First-principles data

Compound  Symmetry  System  Method  Remark  Result  measured
6H-SiC  P63mc  +3% uniaxial strain along [0001]  GGA-PBEsol  without LO-TO splitting  maximum zone-center phonon frequency (no LO-TO splitting) 889 cm-1  unstrained SiC (3-layer polytype, F-43m): highest zone-centre phonon 795 cm⁻¹ (Raman)
MgCd2Se3  P3m1  -  PW91  -  volume per atom 28 Å³ per atom  -
α-zirconium  P6_3/mmc  -  GGA-PBEsol  -  volume per atom 22 Å³ per atom  volume 23.28 Å³/atom (diffraction)
tetragonal ordered Ga0.5Al0.5P  P-4m2  +2.4% biaxial strain in the (110) plane  PBEsol on HSE06 bands + spin-orbit coupling  -  directionally averaged electron mobility at room temperature 347.6 cm2/V·s; average electron mobility μ_e parallel to the strain plane at room temperature 455.1 cm2/V·s; direction-averaged hole drift mobility at room temperature 371.2 cm2/V·s; hole mobility at room temperature averaged over directions in the strained plane 307.0 cm2/V·s; μ_p normal to the strained plane at room temperature 499.5 cm2/V·s  -
hexagonal tantalum diboride  -  -  PET-MAD-S 1.6 (machine-learned potential)  without LO-TO splitting  maximum zone-center phonon frequency (no LO-TO splitting) 831 cm-1  -
tetragonal TiMoC  I4_1md  -  PET-OMat-S (machine-learned potential)  without LO-TO splitting  maximum zone-center phonon frequency (no LO-TO splitting) 671 cm-1  -
cubic cadmium(II) telluride  -  -2% biaxial strain in the (001) plane  PET-MAD-S 1.6 (machine-learned potential)  without LO-TO splitting  maximum zone-center phonon frequency (no LO-TO splitting) 142 cm-1  unstrained CdTe (F-43m): highest zone-centre phonon 141 cm⁻¹ (Raman scattering)
cubic gallium mononitride  -  -  GW (G0W0@LDA)  -  computed band-gap energy 3.1 eV  band gap 3.3 eV (zincblende, 0 K)
defect chalcopyrite CdAl2Se4  I-4  -  LDA  -  volume per atom 24 Å³ per atom  volume 25.20 Å³/atom (diffraction)
fluorite-type strontium dichloride  -  -  LAK  -  volume per atom 29 Å³ per atom  volume 28.30 Å³/atom (diffraction)
tetragonal CdIn2Se4 (cadmium indium selenide)  I-4  on the lattice of CdGa2Se4  GGA-PBEsol  -  mean nearest-neighbor separation 2.568 Å; mean distance d_avg of the 4 nearest atoms from the In site 2.569 Å  -
trigonal CaAlSiH  P3m1  -3% biaxial strain in the (0001) plane  GGA-PBEsol  -  elastic stiffness constant C13 34.40 GPa; elastic stiffness constant C33 67.47 GPa; elastic stiffness constant C44 44.25 GPa; strain energy 18.25 meV/atom; mean biaxial stress (tension positive) -6.002 GPa; polycrystalline Poisson's ratio ν (Hill average) 0.234  -
tetragonal ordered Sc0.5In0.5N  P-4m2  -  PET-MAD-S 1.6 (machine-learned potential)  -  elastic stiffness constant C44 70.76 GPa; polycrystalline Poisson's ratio ν (Hill average) 0.338; polycrystalline longitudinal sound velocity 6.244 km/s; v_t (polycrystal) 3.088 km/s; Debye temperature Θ_D from the average sound velocity 417.5 K  -
face-centered cubic iridium  -  at 5 GPa  PET-OMAD-S (machine-learned potential)  -  volume per atom 14 Å³ per atom  Ir (Fm-3m) at ambient pressure: volume 14.15 Å³/atom (diffraction)
rutile tin(IV) oxide  P4_2/mnm  at 3 GPa  vdW-DF-cx  -  computed band-gap energy 0.4 eV  SnO2 (tetragonal, P42/mnm) at ambient pressure: band gap 3.6 eV
cubic Al (aluminium)  Fm-3m  at 5 GPa  r²SCAN  -  volume per atom 15 Å³ per atom  Al (Fm-3m) at ambient pressure: volume 16.41 Å³/atom (diffraction)
CuAu-ordered Ga0.5Al0.5N  -  -  LDA  -  hole effective mass (harmonic mean over directions) 0.544 m₀  -
hexagonal RbSnAs  P6_3mc  -  PBE0@PBE  doubtful: the step to a band edge, which was taken from another method's bands, may not hold here  computed band-gap energy 1.0 eV  -
cubic Ba3CdF8  Pm-3m  -  GGA-PBEsol  doubtful: the cell and its end members may not have kept one structure  energy relative to the composition-weighted average of CdF2 and BaF2 in their Fm-3m forms 48.10 meV/atom  -
trigonal CaMg2As2  P-3m1  -  r²SCAN+D3(BJ)  -  m_e* 0.39 m₀  -
tetragonal ordered Ga0.5Al0.5As  P-4m2  on the lattice of GaAlP2  GGA-PBEsol  -  wavenumber of the lowest-lying optical phonon at the Brillouin zone centre (negative if imaginary) 53.61 cm-1  -
L21 YPd2In  -  -  PET-OMAD-S (machine-learned potential)  without LO-TO splitting  maximum zone-center phonon frequency (no LO-TO splitting) 173 cm-1  -
cubic Ag (metallic silver)  Fm-3m  -  PET-OMAD-S (machine-learned potential)  -  polycrystalline longitudinal sound velocity 3.930 km/s; v_t (polycrystal) 1.940 km/s; Debye temperature Θ_D from the average sound velocity 254.2 K  longitudinal speed of sound 3.65 km/s (isotropic), transverse speed of sound 1.59 km/s (293 K, isotropic solid), Debye temperature 215 K (fcc)
tetragonal ordered Ta0.5Nb0.5C  P4/mmm  1 + 1 superlattice  GGA-PBEsol  -  crystallographic density D_x 11.27 g/cm³; mean nearest-neighbor separation 2.222 Å; a 3.143 Å; lattice constant c 4.444 Å; average distance from Ta to its 6 nearest neighbors 2.222 Å; average distance from Nb to its 6 nearest neighbors 2.222 Å  -
tetragonal TiTaW2  P4/mmm  -  PET-OMAD-S (machine-learned potential)  -  Hill-averaged shear modulus G_H 42.63 GPa; E_Hill 119.6 GPa; elastic stiffness constant C11 264.4 GPa; elastic stiffness constant C12 170.6 GPa; elastic stiffness constant C13 179.3 GPa; elastic stiffness constant C33 263.4 GPa  -
perovskite-type YRh3B  -  -  r²SCAN  -  volume per atom 15 Å³ per atom  volume 14.44 Å³/atom (diffraction)
trigonal IrRhAl2  P3m1  -  PET-OMat-S (machine-learned potential)  without LO-TO splitting  maximum zone-center phonon frequency (no LO-TO splitting) 349 cm-1  -
hexagonal close-packed elemental ruthenium  -  at 3 GPa  GGA-PBEsol  -  computed band-gap energy 0.0 eV  Ru (hexagonal, P63/mmc) at ambient pressure: band gap 0 eV (a metal, no gap)
trigonal ordered In0.5Al0.5N  P3m1  -1.2% biaxial strain in the (10-10) plane  GW (G0W0@PBEsol)  -  computed minimum direct band gap 1.940 eV  In0.5Al0.5N (alloy, wurtzite, P63mc): optical gap 2.56 eV (film, sputtered on sapphire, degenerate n-type 10^20-10^21 cm-3, Burstein-Moss shifted)
cubic LaIn3  Pm-3m  -  GGA-PBE  -  DOS within ~0.2 eV of E_F 0.509 states/eV per atom  -
cubic ordered Na1.75Li0.25Se  P-43m  -  LDA  -  maximum phonon frequency at Γ (simulation cell) 280.8 cm-1; energy relative to the composition-weighted average of Li2Se and Na2Se in their Fm-3m forms 16.38 meV/atom  -
wurtzite BP  P63mc  at 4 GPa  GFN1-xTB (tight binding)  doubtful  m_e* 0.55 m₀  BP (zincblende, F-43m) at ambient pressure: electron mass 0.67 m_e (300 K)